Calculated properties

Crystal  Space group  System  Functional  Remark  Result  experiment
TiAlBr6  R-3  -  r²SCAN  doubtful: the run may have ended in a false, metastable or unconverged electronic or spin state  near-Fermi-level density of states (DOS, window half-width ≈ 0.2 eV) 0.542 states/eV per atom  -
AgSb2Br12  P-1  -  PBEsol+D3(BJ)  doubtful: it includes the strain energy of another functional's geometry  formation energy per atom -0.60 eV/atom  -
Cs2CaSnO4  P-1  chemically ordered, P2/m  SevenNet-l3i5 (machine-learned potential)  -  volume per atom 18.1 Å³ per atom  -
CuFeO2  P63/mmc  spins parallel  MN15-L  -  largest atomic spin magnetic moment 4.198 μ_B  CuFeO2 (R-3m): ordered moment = 4.4 μB (for Fe, by neutron diffraction)
Rb4BeAsP  R3m  at the lattice parameters of Cs4BeAsP  r²SCAN  -  direction-averaged hole mass mh (harmonic mean) 2.326 m_0  -
Cs3KRb2O6  Imm2  -1.2% biaxial strain in the (001) plane  HSE  -  volume per atom 24.0 Å³ per atom  -
Lu2ZnNi2  Immm  [100] axis strained uniaxially by -4.5%  HSE  -  theoretical bandgap energy 0.00 eV  -
Hf2ZrCo9  R-3m  -  rMS-RPBEl  doubtful: it includes the strain energy of another functional's geometry  formation energy per atom -0.23 eV/atom  -